First-principles data

D03 Fe3Ge, +3% biaxial strain in the (110) plane, other dimensions held by r2SCAN -> nearest-neighbor distance averaged over all atoms 2.516 Å, shortest Fe–neighbor distance in the first coordination shell 2.515 Å, largest Fe–ligand distance in the first coordination shell 2.566 Å
V4TiC4 (I4/m) by r2SCAN -> crystallographic density Dx 5.465 g/cm3, nearest-neighbor distance averaged over all atoms 1.953 Å, unit-cell parameter a 6.655 Å, cell length c 4.112 Å, average distance from the Ti site to its 4 nearest neighbors 2.120 Å
Ag2N2C2SO (Pm) by r2SCAN+D3(BJ) (remark: without LO-TO splitting) -> highest phonon wavenumber at q = 0 (without LO–TO splitting) 2215 cm^-1
NbAuAl2 (P4/mmm) by optB88-vdW -> average volume per atom 16.4 Å³ per atom
chalcopyrite cadmium tin arsenide (I-42d), +3% uniaxial strain along [110], other dimensions held by r2SCAN+D3(BJ) -> ΔE vs. the undeformed cell 7.266 meV/atom, uniaxial stress (+ tensile, − compressive) 2.725 GPa
Mo3S4Se2 (Cm) by vdW-DF-cx (remark: doubtful: it includes the strain energy of another functional's geometry) -> E_form -0.79 eV/atom
tin arsenide (C2/m) by SCAN+rVV10 -> E_form -0.03 eV/atom
LiHClBr (Cm) by PBEsol -> static dielectric constant 5.1
Ba2ZnGa (P4/mmm) by mBEEF -> electronic density of states near the Fermi level (within about 0.2 eV) 0.751 states/eV per atom, average Fermi velocity 4.098 10⁵ m/s
diiron silicide (P-3m1), +0.5% biaxial strain in the (0001) plane by WC -> net magnetization 0.67 μB per atom
MgLaAg2 (R-3m) by r2SCAN+SOC -> E_form -0.28 eV/atom
CdI2-type silicon disulfide (P-3m1) by r2SCAN+D3(BJ) (remark: without LO-TO splitting) -> highest phonon wavenumber at q = 0 (without LO–TO splitting) 579 cm^-1 [lab value: SiS2 (bulk chain structure of edge-sharing tetrahedra, Ibam): highest zone-centre phonon 630 cm⁻¹ (Raman)]
InGa5Se5S (Cm), at 2 GPa by HSE06+D3(BJ) -> calculated lowest direct bandgap 1.797 eV
PbGeSi4 (P3m1) by MGGAC -> electronic density of states near the Fermi level (within about 0.4 eV) 0.089 states/eV per atom
Rb2LaScS4 (P-3m1) by r2SCAN -> lowest Γ-point phonon frequency excluding acoustic modes (imaginary reported as negative) 46.95 cm^-1, average high-frequency dielectric constant 4.747, mean long-wavelength refractive index 2.179, linear birefringence (e-ray index minus o-ray index) -0.279
MnV3P2 (I4mm) by HSE06 (remark: doubtful) -> average volume per atom 13.2 Å³ per atom